Calculations on MgSe2 (P-3m1) with DFT (LDA) yield a volume of 21.2 Å³/atom.
Calculations on cubic Na3SbSe4 (I-43m) (at 6 GPa) with CHGNet 0.3.0 (machine-learned potential) yield a volume of 20.5 Å³/atom. Experimentally, Na3SbSe4 (I-43m) at ambient pressure has a volume of 26.38 Å³/atom (diffraction).